DD-RSH-CAM predicts that MgGa2GeN4 (space group I-42m, tetragonal) has a bandgap calculated with the DD-RSH-CAM functional of 3.91 eV.
DD-RSH-CAM gives Sr2SiS4 (space group P21/m, monoclinic) a bandgap calculated with the DD-RSH-CAM functional of 4.79 eV. In the lab, Sr2SiS4 (P21/m) shows a band gap of 4.35 eV (monoclinic P21/m, powder, diffuse reflectance).
DD-RSH-CAM gives Ca2Mg(CO3)3 (space group P-3c1) a bandgap calculated with the DD-RSH-CAM functional of 9.96 eV.
DD-RSH-CAM predicts that Ba(BrO3)2·H2O (space group C2/c, monoclinic) has a bandgap calculated with the DD-RSH-CAM functional of 8.35 eV.
DD-RSH-CAM gives MgZn7O8 (space group P3m1, trigonal) a bandgap calculated with the DD-RSH-CAM functional of 4.34 eV.
DD-RSH-CAM predicts that scheelite SrWO4 (space group I41/a) has a bandgap calculated with the DD-RSH-CAM functional of 7.87 eV.
DD-RSH-CAM predicts that Ag2SnSeS2 (space group Cmc21) has a bandgap calculated with the DD-RSH-CAM functional of 1.48 eV.
DD-RSH-CAM gives BaLu2O4 (space group Pnma, orthorhombic) a bandgap calculated with the DD-RSH-CAM functional of 6.02 eV.
DD-RSH-CAM gives hexagonal perovskite Ba5Nb4O15 a bandgap calculated with the DD-RSH-CAM functional of 5.10 eV. In experiments on it, the band gap is 3.85 eV (layered perovskite).
DD-RSH-CAM predicts that Ag2CdSiTe4 (space group I-42m, tetragonal) has a bandgap calculated with the DD-RSH-CAM functional of 1.32 eV.
DD-RSH-CAM predicts that NaLa(CO3)2 (space group Pmc21, orthorhombic) has a bandgap calculated with the DD-RSH-CAM functional of 9.25 eV.
DD-RSH-CAM predicts that Ca(SeCN)2 (space group C2/c, monoclinic) has a bandgap calculated with the DD-RSH-CAM functional of 5.29 eV.
DD-RSH-CAM gives α-strontium metasilicate (space group C2/c, monoclinic) a bandgap calculated with the DD-RSH-CAM functional of 8.96 eV.
DD-RSH-CAM predicts that zinc orthoarsenate (space group P21/c, monoclinic) has a bandgap calculated with the DD-RSH-CAM functional of 6.73 eV.
DD-RSH-CAM predicts that ZnWO4 (space group P2/c) has a bandgap calculated with the DD-RSH-CAM functional of 5.58 eV.
DD-RSH-CAM predicts that ScAlN2 (space group Pmc21) has a bandgap calculated with the DD-RSH-CAM functional of 4.70 eV.
DD-RSH-CAM gives InSnCl3 (space group R-3) a bandgap calculated with the DD-RSH-CAM functional of 3.95 eV.
DD-RSH-CAM predicts that ZnAlSbTe (space group R3m) has a bandgap calculated with the DD-RSH-CAM functional of 2.28 eV.
DD-RSH-CAM predicts that Y3GaO6 (space group Cmc21, orthorhombic) has a bandgap calculated with the DD-RSH-CAM functional of 6.85 eV. In the lab, it shows a band gap of 5.49 eV (powder, UV-visible absorption).
DD-RSH-CAM predicts that BaSm2W4O16 (space group C2/c) (remark: 4f levels left out) has a bandgap calculated with the DD-RSH-CAM functional of 7.09 eV.
DD-RSH-CAM gives Mg4TeSe3 (space group P-43m) a bandgap calculated with the DD-RSH-CAM functional of 3.81 eV.
DD-RSH-CAM gives aluminum antimonide a bandgap calculated with the DD-RSH-CAM functional of 1.80 eV. Measurements on it find a band gap of 1.6 eV.
DD-RSH-CAM predicts that GeSiSe3 (space group C2/m, monoclinic) has a bandgap calculated with the DD-RSH-CAM functional of 1.58 eV.
DD-RSH-CAM gives HgBeS2 (space group I-42d, tetragonal) a bandgap calculated with the DD-RSH-CAM functional of 2.99 eV.
DD-RSH-CAM gives zinc blende beryllium sulphide a bandgap calculated with the DD-RSH-CAM functional of 4.70 eV. Experimentally, BeS (F-43m) has a band gap of 5.5 eV.
DD-RSH-CAM predicts that TlBO3 (space group R-3c) has a bandgap calculated with the DD-RSH-CAM functional of 3.39 eV.
DD-RSH-CAM predicts that MgBe2Se3 (space group Cc, monoclinic) has a bandgap calculated with the DD-RSH-CAM functional of 4.11 eV.
DD-RSH-CAM predicts that CuAu-ordered Ga2AsP (against: water) has a bandgap calculated with the DD-RSH-CAM functional of 1.91 eV. In the lab, Ga2AsP (alloy, F-43m) shows a band gap of 2.0 eV (300 K).
DD-RSH-CAM gives gallium(III) nitride a bandgap calculated with the DD-RSH-CAM functional of 3.69 eV. Experiment gives it a band gap of 3.4 eV (2H).
DD-RSH-CAM predicts that barium thiocyanate (space group C2/c, monoclinic) has a bandgap calculated with the DD-RSH-CAM functional of 6.78 eV.
DD-RSH-CAM gives antifluorite Mg2Ge (space group Fm-3m) (atoms: as cut) a bandgap calculated with the DD-RSH-CAM functional of 0.49 eV. In the lab, it shows a band gap of 0.57 eV (optical indirect gap).
DD-RSH-CAM predicts that NaC5H2O5N3·2H2O (space group P21/m, monoclinic) has a bandgap calculated with the DD-RSH-CAM functional of 5.43 eV.